Simulation summary

We ran HSE06 on Ti2SSe2Te (Pm) and found that its calculated energy band gap is 0.5 eV. We ran PBEsol0 on InAlSbAs (P3m1) (1 + 1 superlattice) (remark: doubtful: the run may have ended in a false, metastable or unconverged electronic or spin state) and found that its calculated energy band gap is 0.4 eV. We ran HSE06@PBE on InAl2N3 (Imm2) and found that its calculated energy band gap is 2.7 eV. When B4 MgO is calculated with HSE06@PBE, the calculated energy band gap is 5.0 eV. Measurements on MgO (Fm-3m) find a band gap of 7.8 eV. We ran PBE on W6ReMo (Pmmm) (2/2 SL) and found that its calculated energy band gap is 0.0 eV. When NaLiTa2O6 (R3) is calculated with PBE0@PBE, the calculated energy band gap is 6.0 eV. When 2H-InAs is calculated with PBE, the calculated energy band gap is 0.0 eV. Experimentally, InAs (wurtzite, P63mc) has a band gap of 0.48 eV (nanostructure, 10 K, polarized photocurrent spectroscopy). When ferroelectric LiTaO3 is calculated with HSE06, the calculated energy band gap is 5.4 eV. Experiment gives it a band gap of 4.53 eV (powder, diffuse reflectance). When ordered W0.5Mo0.5S2 (P-6m2) is calculated with LDA, the calculated energy band gap is 0.8 eV. In experiments on W0.5Mo0.5S2 (alloy, P63/mmc), the band gap is 1.4 eV (photoluminescence at ambient conditions). We ran r²SCAN+D4 on fcc Li and found that its calculated energy band gap is 0.0 eV. Measurements on Li (phase not stated) find a band gap of 0 eV (a metal, no gap). When cubic ScN is calculated with PBEsol, the calculated energy band gap is 0.0 eV. In the lab, ScN (Fm-3m) shows a band gap of 0.9 eV. When a 2D sheet of BiSbSTe2 (parallel bilayer, Te-on-Sb stacking) is calculated with PBE+D3(BJ), the calculated energy band gap is 0.6 eV. When Pt3Sn2TeS (R3m) is calculated with RPBE, the calculated energy band gap is 0.0 eV. When CaZrIr4 (Pmma) (2/2 SL) is calculated with PBE, the calculated energy band gap is 0.0 eV. We ran HSEsol on InAl2As2Bi (P3m1) and found that its calculated energy band gap is 0.0 eV. When a 2D sheet of SnS2 (two monolayers stacked with a 180° twist, sulfur above sulfur) is calculated with HSEsol, the calculated energy band gap is 2.2 eV. We ran HSE06@PBE on AlGaN2 (P3m1) (3 + 3 superlattice) and found that its calculated energy band gap is 3.7 eV. When a 2D sheet of VAsBr (bilayer, 180° twist, As above a hollow site) is calculated with PBE+D3(BJ), the calculated energy band gap is 0.0 eV. We ran PBEsol on Ba2CoAgAs2 (Pmm2) and found that its calculated energy band gap is 0.0 eV. When a 2D sheet of GaS (bilayer, 180° twist, S above a hollow site) is calculated with optB88-vdW, the calculated energy band gap is 2.1 eV. When a 2D sheet of PtTe2 is calculated with HSE06@PBE, the calculated energy band gap is 1.0 eV. We ran GW (G0W0@PBE) on ordered W0.5Mo0.5Se2 (P-6m2) (remark: doubtful) and found that its calculated energy band gap is 1.1 eV. Experiment gives W0.5Mo0.5Se2 (monolayer, P63/mmc) an optical gap of 1.65 eV (monolayer, 12 K, photoluminescence). We ran B3LYP on TaNbO4F2 (P4/mmm) (1/1 SL) and found that its calculated energy band gap is 2.9 eV. When a 2D sheet of MoSe2 (bilayer, one layer rotated by 180°, Se directly above Mo) is calculated with HSE06@PBE, the calculated energy band gap is 1.6 eV.